jeremejevite (Al6(BO3)5F3): calculated and measured properties

### Volume
| source | value | notes |
|---|---|---|
| r2SCAN meta-GGA | 8.94 Å³/atom | calculated |
| expt. | 8.94 Å³/atom | diffraction |

### Density
| source | value | notes |
|---|---|---|
| r2SCAN meta-GGA | 3.29 g/cm³ | calculated |
| expt. | 3.28 g/cm³ | jeremejevite, single crystal |
| expt. | 3.3 g/cm³ | jeremejevite |
| expt. | 3.29 g/cm³ | jeremejevite, specific gravity |